PET-MAD-S 1.6 (machine-learned potential) gives orthorhombic AlTa (Cmcm) (remark: without LO-TO splitting) a highest optical phonon frequency at Γ of 417 cm^-1.

LDA gives Zr2RuVN4 (P3m1) a V/N of 10.3 Å3/atom.

r2SCAN+rVV10 gives D019 WCo3 (P63/mmc) (-3% biaxial strain in the (0001) plane) a calculated band gap E$_g$ of 0.00 eV.

PET-OMAD-S (machine-learned potential) predicts that orthorhombic ordered Mg$_{0.75}$Hg$_{0.25}$O (Pmmm) has a bulk modulus B of 146 GPa.

HSE predicts that cubic GaInKNaF$_6$ (F$\bar{4}$3m) (shear strain of +1.5% between the [001] and [110] directions) has a wavenumber of the lowest-lying optical phonon at the Brillouin zone centre (negative if imaginary) of 28.41 cm^-1.

GAM predicts that rhombohedral AuNb$_2$C (R$\bar{3}$m) has a wavenumber of the lowest-lying optical phonon at the Brillouin zone centre (negative if imaginary) of 75.85 cm^-1.

HSE predicts that tetragonal ordered Ta$_{1.5}$Nb$_{0.5}$W (P4/mmm) has a V/N of 17.2 Å3/atom.

PBEsol+SOC gives cubic ScGd$_3$O (Pm$\bar{3}$m) (+2.4% (001) biaxial strain) (remark: not the ground state) a calculated band gap E$_g$ of 0.00 eV.

LDA gives trigonal Sr$_2$SI$_2$ (P$\bar{3}$m1) a harmonic average of the effective mass of holes over crystal directions of 0.602 m_e, an arithmetic mean of the Voigt and Reuss shear moduli of 11.27 GPa, an isotropic Young's modulus in the Voigt–Reuss–Hill (VRH) scheme of 28.95 GPa, a C11 of 47.31 GPa and a C12 of 14.90 GPa.

rVV10 gives trigonal ZrSn$_3$S$_7$Te (P3m1) a wavenumber of the lowest-lying optical phonon at the Brillouin zone centre (negative if imaginary) of 18.05 cm^-1.

GGA-PBEsol gives triclinic TlHPbF$_6$ (P1) (remark: doubtful) a cell parameter along the b axis of 6.029 angstrom and a unit-cell edge length c of 6.036 angstrom.

HSE06+BSE gives monoclinic NaK$_3$Cs$_2$H$_4$F$_2$ (C2) (+1.5% (001) biaxial strain) a binding energy of the first direct exciton of 1.027 eV, an E$_{opt}$ (first bright exciton) of 3.249 eV and a n(589 nm) with excitonic effects of 1.865.

Experiment gives CuPd (Pm-3m) a formation enthalpy of -25.3 kJ/mol. PET-OMAD-S (machine-learned potential) predicts that L10 CuPd (P4/mmm) has a formation energy per atom of -0.11 eV atom⁻¹.

r²SCAN gives tetragonal TiCaN$_2$ (I$\bar{4}$2d) a theoretical density of 3.366 g/cm^3, an average nearest-neighbour interatomic distance of 2.044 angstrom, a lattice parameter a of 5.378 angstrom, a unit-cell edge length c of 7.910 angstrom and a Ti-site bond length averaged over the 4 nearest neighbours of 1.923 angstrom.

PET-OMAD-S (machine-learned potential) gives tetragonal ordered In$_{0.2}$Ga$_{0.8}$Sb (I$\bar{4}$) an arithmetic mean of the Voigt and Reuss shear moduli of 24.32 GPa, an isotropic Young's modulus in the Voigt–Reuss–Hill (VRH) scheme of 62.14 GPa, a C11 of 73.62 GPa, a C12 of 30.11 GPa, a C13 of 36.03 GPa and a C33 of 67.65 GPa.

GGA-PBEsol predicts that trigonal SnCdPbS$_3$ (P3m1) (+1.5% (0001) biaxial strain) has a calculated band gap E$_g$ of 0.31 eV.

r²SCAN predicts that trigonal Ge$_3$C (P3m1) has a DOS within ~0.2 eV of E$_F$ of 0.140 states/eV per atom, a direction-averaged ρλ of 43.96 10⁻¹⁶ Ω m², a basal-plane ρλ of 36.60 10⁻¹⁶ Ω m² and an average Fermi velocity of 4.104 10⁵ m/s.

GGA-PBEsol predicts that rhombohedral Ba$_2$PCl (R$\bar{3}$m) has a calculated minimum vertical band gap of 1.038 eV.

r²SCAN predicts that orthorhombic MoW$_2$NbB$_4$ (Amm2) has an electron-phonon resistivity at 300 K of 15.3 micro-ohm cm.

PET-MAD-S 1.6 (machine-learned potential) gives orthorhombic NiLaO$_3$ (Imma) a wavenumber of the lowest-lying optical phonon at the Brillouin zone centre (negative if imaginary) of 61.75 cm^-1.

LDA gives rhombohedral CaLi$_2$Na$_2$P$_2$ (R$\bar{3}$m) (uniaxially strained by -1.6% along [1$\bar{1}$00]) a strain energy of 1.363 meV per atom and a uniaxial stress (tension positive) of -1.476 GPa.

MACE-MPA-0 (machine-learned potential) predicts that trigonal Sn$_2$NiAuPd (P3m1) (+0.5% (10$\bar{1}$0) biaxial strain) has a V/N of 18.9 Å3/atom.

PET-MAD-S 1.6 (machine-learned potential) predicts that triclinic In$_2$AgLiSe$_3$Te (P1) has an arithmetic mean of the Voigt and Reuss shear moduli of 13.85 GPa, an isotropic Young's modulus in the Voigt–Reuss–Hill (VRH) scheme of 36.95 GPa, a polycrystalline Poisson's ratio ν (Hill average) of 0.334, an aggregate compressional wave velocity V$_P$ of 3.284 km s⁻¹, a transverse acoustic velocity v$_T$ in polycrystalline form of 1.640 km s⁻¹ and an elastic Debye temperature θ$_D$ of 179.2 K.

As measured, ScBr3 (R-3) has an optical gap of 3.5 eV (p to d band edge, approximate, optical absorption). r2SCAN0 predicts that rhombohedral scandium(III) bromide (R$\bar{3}$) has a calculated band gap E$_g$ of 5.22 eV.

r2SCAN+SOC gives cubic GaAuLi$_2$ (F$\bar{4}$3m) a DOS within ~0.2 eV of E$_F$ of 0.282 states/eV per atom and an average Fermi velocity of 10.56 10⁵ m/s.

GGA-PBEsol predicts that Zr2HfIn3 (P4/mmm) has a V/N of 21.1 Å3/atom.

r2SCAN+D3(BJ)-ATM predicts that monoclinic ZnCdMg$_2$Se$_2$S$_2$ (Cm) has a relative permittivity ε$_r$ (electronic contribution, averaged over directions) of 4.882 and an isotropically averaged refractive index n(λ → ∞) of 2.209.

GGA-PBEsol gives InSc3O6 (R-3) an arithmetic mean of the Voigt and Reuss shear moduli of 71.86 GPa, an isotropic Young's modulus in the Voigt–Reuss–Hill (VRH) scheme of 185.2 GPa, a C11 of 293.2 GPa, a C12 of 132.0 GPa and a C13 of 77.59 GPa.

GGA-PBEsol predicts that cubic WNb (Fd$\bar{3}$m) has an electron-phonon resistivity at 300 K of 4.6 micro-ohm cm.

r²SCAN predicts that tetragonal Hg$_4$CdSe$_4$Te (I$\bar{4}$m2) has a V/N of 30.5 Å3/atom.

When MoSe2 (P63/mmc) is measured, the density is 6.9 g/cm³. r²SCAN predicts that tetragonal molybdenum(IV) selenide (P4$_2$/mnm) has a theoretical density of 6.552 g/cm^3, an average nearest-neighbour interatomic distance of 2.502 angstrom, a lattice parameter a of 6.159 angstrom, a unit-cell edge length c of 3.392 angstrom and a Se-site bond length averaged over the 3 nearest neighbours of 2.509 angstrom.

LAK gives orthorhombic AgTi (Pmma) (+2.4% (010) biaxial strain) a total magnetic moment per atom of 0.68 μB per atom.